{"formula": "WRh4", "sg": "I4/mmm", "xc": "DFT (r2SCAN)", "remark": "without LO-TO splitting", "highest zone-center phonon [cm⁻¹]": 237}
{"formula": "Al2ScPd3", "sg": "P4/mmm", "xc": "DFT (r2SCAN)", "density [g/cm³]": 7.537, "mean distance to the nearest neighbour [Å]": 2.661, "lattice constant a [Å]": 3.064, "lattice constant c [Å]": 9.817, "mean distance from the Al site to its 14 nearest neighbours [Å]": 2.838}
{"formula": "Ba2SrIn3Sn3H3", "sg": "R3", "xc": "hybrid DFT (HSE06)", "density [g/cm³]": 5.649, "mean distance to the nearest neighbour [Å]": 2.362, "lattice constant a [Å]": 8.200, "lattice constant c [Å]": 16.14, "mean distance from Ba to its 3 nearest neighbours [Å]": 2.809, "mean distance from Sr to its 3 nearest neighbours [Å]": 2.672}
{"formula": "K2Li2SeS", "sg": "Imma", "xc": "LAK", "remark": "doubtful: it includes the strain energy of another functional's geometry", "formation energy [eV per atom]": -1.42}
{"formula": "In4P3Sb", "sg": "Pmm2", "xc": "DFT (PBEsol)", "volume [Å³ per atom]": 27.5}
{"formula": "MgScRu", "sg": "P-62m", "xc": "DFT (PBEsol)", "bulk modulus [GPa]": 103}
{"formula": "half-Heusler HfPdSn", "sg": "F-43m", "xc": "LAK", "volume [Å³ per atom]": 22.0, "observed": "volume 20.83 Å³/atom (diffraction)"}
{"formula": "Ba2OsBiO6", "sg": "R-3", "xc": "DFT (r2SCAN)", "remark": "not the ground state", "volume [Å³ per atom]": 15.4}
{"formula": "Sr2CuInO3S", "sg": "P4/nmm", "xc": "LDA+U", "volume [Å³ per atom]": 15.5}
{"formula": "half-Heusler HfIrBi", "xc": "DFT (r2SCAN)", "volume [Å³ per atom]": 22.0}
{"formula": "Al3GaP2AsSb", "sg": "Pmm2", "xc": "PBEsol+D3(BJ)-ATM+SOC", "volume [Å³ per atom]": 22.4}
{"formula": "Ga2Al4PNAs4", "sg": "Cm", "xc": "MS-PBEl", "remark": "doubtful", "hole mass (harmonic mean over directions) [m_e]": 0.238}
{"formula": "4Hb-TaS2", "sg": "P63/mmc", "case": "-2.25% biaxial strain in the (11-20) plane, other dimensions held", "xc": "rVV10", "density of states within about 0.4 eV of the Fermi level [states/eV per atom]": 0.526, "energy relative to the unstrained cell [meV/atom]": 8.791, "mean in-plane stress, positive in tension [GPa]": -3.368}
{"formula": "BaCaRh2Ge2", "sg": "P4mm", "xc": "DFT (PBEsol)", "bulk modulus [GPa]": 38}
{"formula": "CuRh2Pt", "sg": "I-4m2", "xc": "hybrid DFT (HSE06)", "calculated band gap [eV]": 0.00}
{"formula": "Mg4Ag3Ga", "sg": "P4/mmm", "xc": "rVV10", "density of states within about 0.2 eV of the Fermi level [states/eV per atom]": 0.271}
{"formula": "SnZrCl6", "sg": "R-3", "case": "under uniaxial strain of +1.6% in the [0001] direction, other dimensions fixed", "xc": "DFT (LDA)", "energy relative to the unstrained cell [meV/atom]": 0.851, "uniaxial stress, positive in tension [GPa]": 0.630}
{"formula": "Th3Te3H3IBr2", "sg": "Cm", "xc": "r²SCAN+D3(BJ)", "remark": "doubtful: two programs disagree under rVV10", "electron effective mass [electron masses]": 1.40}
{"formula": "Ti3GaB", "sg": "Cmcm", "xc": "DFT (r2SCAN)", "formation energy [eV per atom]": -0.52}
{"formula": "Pb2Sn4TeSe5", "sg": "C2", "xc": "hybrid DFT (HSE06)", "remark": "doubtful: the cells may differ in a second way, such as a distortion that only some of them made, so their differences needn't come from the stated change", "calculated band gap [eV]": 0.22}
{"formula": "zinc blende ZnO", "xc": "PBE0-1/3", "calculated band gap [eV]": 3.88, "observed": "band gap 3.27 eV (zinc blende)"}
{"formula": "niobium oxydibromide", "sg": "C2", "xc": "r²SCAN+D3(BJ)", "formation energy [eV per atom]": -1.90}
{"formula": "AgBSe2", "sg": "Cc", "case": "at 8 GPa", "xc": "hybrid DFT (HSE06)", "remark": "doubtful", "volume [Å³ per atom]": 17.1}
{"formula": "TiMo2Al9", "sg": "Fmmm", "xc": "vdW-DF2", "density of states within about 0.4 eV of the Fermi level [states/eV per atom]": 0.406}
{"formula": "Pt2AgCu", "sg": "P4mm", "xc": "DFT (PBEsol)", "bulk modulus [GPa]": 203}
{"formula": "strontium metavanadate", "sg": "C2/m", "case": "at 4 GPa", "xc": "DFT (r2SCAN)", "static dielectric constant": 22.4}
{"formula": "GaAl2As3", "sg": "P3m1", "case": "-2% biaxial strain in the (10-10) plane", "xc": "DFT (PBEsol)", "lowest optical phonon at the zone centre (negative if imaginary) [cm⁻¹]": 55.02, "mean lattice thermal conductivity at 300 K [W/(m K)]": 36.93, "lattice thermal conductivity across the c axis at 300 K [W/(m K)]": 39.85, "lattice thermal conductivity along the c axis at 300 K [W/(m K)]": 31.09, "mean lattice thermal conductivity at 300 K with a single isotope of each element [W/(m K)]": 37.22}
{"formula": "MgMn2Au3", "sg": "P4/mmm", "xc": "DFT (PBEsol)", "remark": "not the ground state", "formation energy [eV per atom]": -0.14}
{"formula": "YHf2N3", "sg": "P-3m1", "xc": "SevenNet-0 (machine-learned potential)", "remark": "without LO-TO splitting", "highest zone-center phonon [cm⁻¹]": 425}
{"formula": "Sc4PdAu3Ag4", "sg": "Imm2", "xc": "SevenNet-l3i5 (machine-learned potential)", "bulk modulus [GPa]": 102}
{"formula": "W2C", "sg": "Pnnm", "xc": "hybrid DFT (HSE06)", "calculated band gap [eV]": 0.00, "observed": "W2C (orthorhombic, Pbcn): band gap 0 eV (metallic, no gap)"}
{"formula": "PtAg3", "sg": "Pm-3m", "case": "under uniaxial strain of +1% in the [001] direction", "xc": "hybrid DFT (HSE06)", "remark": "without LO-TO splitting", "highest zone-center phonon [cm⁻¹]": 173}